InAl₂N₂As [Imm2] by PET-OMat-S (machine-learned potential) -> lowest Γ-point phonon frequency excluding acoustic modes (imaginary reported as negative) 80.10 cm^-1
ordered YAl₀.₅In₀.₅N₂ [I4̄m2] by HSEsol -> calculated band gap Eg 2.6 eV
B₄SbAs₂P [P4̄2m] by PET-OMat-S (machine-learned potential) (remark: without LO-TO splitting) -> highest optical phonon frequency at Γ 754 cm^-1
Pb₂SbTaO₆ [Pmm2] by DFT-PBE (remark: doubtful: it includes the strain energy of another functional's geometry) -> E_form -1.7 eV per atom
WMoS2Se2 [P-6m2], +1.2% biaxial strain in the (0001) plane by DFT (LDA) -> calculated band gap Eg 0.4 eV; vs observed: WMoS2Se2 (alloy, P63/mmc): optical gap 1.74 eV (nanostructure, UV-Vis absorbance)
ordered Sn₀.₅Ge₁.₅SiN₄ [Pm] by mBJ (remark: doubtful) -> reciprocal of the direction-averaged inverse hole effective mass 2.101 m₀
InGa₂Al₃As₆ [Cm], (001) in-plane biaxial strain of -1.5% by HSE06@PBE -> calculated direct gap Eg,dir 1.410 eV
CuGaO₂ (copper gallium oxide) [P3m1] by SevenNet-0 (machine-learned potential) (remark: without LO-TO splitting) -> highest optical phonon frequency at Γ 563 cm^-1; vs observed: CuGaO2 (rhombohedral delafossite, R-3m): highest zone-centre phonon 729 cm⁻¹ (Raman spectroscopy)
InNbC2 [P63mc], +1.2% biaxial strain in the (11-20) plane by DFT-PBEsol -> volume 15 Å3/atom
Hf₃S₄Se₂, freestanding sheet, uniaxially strained in-plane by +0.5%, normal to a shortest lattice vector by PBE0@PBE -> E_vac − E_CBM 4.4 eV
ordered Cd₀.₅Zn₀.₅Te [P4̄m2], (110) in-plane biaxial strain of +2.4% by bond-order (force field) -> volume 31 Å3/atom
LaFeSc₂O₆ [I4̄2m] by DFT-PBE (remark: not the ground state; doubtful: it includes the strain energy of another functional's geometry) -> E_form -2.7 eV per atom
CdGa₂O₄ (cadmium gallate) [I4̄] by DFT-PBEsol -> volume 14 Å3/atom
tetragonal hafnium oxide by RPBE -> calculated direct gap Eg,dir 4.973 eV; vs observed: HfO2 (phase not stated): smallest direct gap 5.9 eV
Li₃SbO₄ (lithium orthoantimonate) [P4̄3m] by PBEsol+D3(BJ) -> lowest Γ-point phonon frequency excluding acoustic modes (imaginary reported as negative) -161.2 cm^-1
Cu₃TaSe₂Te₂ [Cmm2] by HSE03 -> calculated direct gap Eg,dir 2.209 eV